| Crystal | Space group | System | Method | Remark | Result | observed |
|---|---|---|---|---|---|---|
| tetragonal BaCu₂F₂Se₂Yb | P4mm | - | GGA-PBEsol | - | optical reflectance for 589 nm light 24.24 %; index of refraction at 589 nm 2.920; imaginary part of the refractive index at 589 nm 0.226; index of refraction at 193 nm 2.586; imaginary part of the refractive index at 193 nm 1.935 | - |
| Mg2Pt4B | Cmmm | at 12 GPa | PET-OMAD-S (machine-learned potential) | - | atomic volume 14 A^3/atom | - |
| hexagonal Gd2O3 | P-3m1 | +1.8% shear strain between [11-20] and [1-100] | r2SCAN meta-GGA | - | maximum site-projected spin moment 6.752 μB; ΔE vs. the undeformed cell 0.743 meV/atom; shear stress τ 0.938 GPa | - |
| A15 niobium-tin | - | uniaxial strain ∥ [001]: +2.4% | GGA-PBEsol | - | atomic volume 18 A^3/atom | unstrained Nb3Sn (Pm-3n): volume 18.42 Å³/atom (diffraction) |
| Hf5Ir4Pd | P4/mmm | - | r2SCAN meta-GGA | - | volumetric mass density 16.93 g/cc; nearest-neighbor distance averaged over all atoms 2.828 Å; a-axis lattice constant 3.097 Å; unit-cell edge length c 18.08 Å; ⟨d_NN⟩ (Hf site, 12-fold coordination) 2.925 Å | - |
| MoS₃SeW | - | freestanding sheet, in-plane uniaxial ε = -1%, ⊥ shortest lattice translation | WC | - | hole effective mass m_h* harmonically averaged over directions 0.489 m_e | - |
| tetragonal Fe₂HgPd₁₂Zn | I4/mmm | AFM, alternating (101) planes | GGA-PBEsol | - | total magnetic moment per atom 0.0 μB per atom | - |
| ZrIr2Pd | P4/mmm | - | vdW-DF-cx | - | ΔE_f -0.7 eV per atom | - |
| monoclinic HgN₆ | P2₁/c | - | PBEsol+D3(BJ) | doubtful | effective mass of electrons 6.02 m_e | - |
| rhombohedral Fe₄Pt₃ | R3 | - | r2SCAN meta-GGA | - | bulk modulus 202 GPa | - |
| Al3NiPt | P3m1 | - | GGA-PBEsol | without LO-TO splitting | highest optical phonon frequency at Γ 383 1/cm | - |
| cubic CoRh₇ | Fm3̄m | - | PET-OMat-S (machine-learned potential) | not the ground state | bulk modulus 223 GPa | - |
| orthorhombic RuSiZr | Pnma | - | GGA-PBEsol | - | ΔE_f -1.0 eV per atom | - |
| orthorhombic CdMg₂Te₄Zn | Pmm2 | - | PET-OMat-S (machine-learned potential) | - | ΔE_f -0.7 eV per atom | - |
| cubic FeIr₃ | Pm3̄m | - | GGA-PBEsol | - | a-axis lattice constant 3.769 Å; volumetric mass density 19.62 g/cc; nearest-neighbor distance averaged over all atoms 2.665 Å; min. Ir–1NN distance 2.665 Å; longest Ir–X distance (X = first-shell neighbor) 2.665 Å | a = 3.792 Å (chengdeite), density 19.3 g/cm³ (chengdeite, X-ray density) |
| Ru2PtAl3 | P4/mmm | - | mBEEF | - | atomic volume 13 A^3/atom | - |